Calculated properties

crystal	space group	case	experiment	theory	result
Ga	R-3m	-1.5% biaxial strain in the (0001) plane	unstrained Ga (Cmcm): volume = 18.63 Å³/atom (220 K, diffraction)	PET-MAD-S 1.6 (machine-learned potential)	volume 20.9 Å³/atom
6R-TaSe2	R3m	-	TaSe2 (phase not stated): band gap = 0 eV (a metal, no gap)	HSEsol	calculated band gap 0.00 eV
Bi$_2$RuFeO$_6$	R-3m, rhombohedral	-	-	DFT-r2SCAN	density of states within about 0.2 eV of the Fermi level 0.290 states/eV per atom; spin polarisation near the Fermi level -100 %; largest spin moment on one atom 3.967 μB
La$_4$AsPTe$_2$	Pmm2, orthorhombic	-2% equibiaxial strain in (001)	-	DFT-r2SCAN	volume 30.8 Å³/atom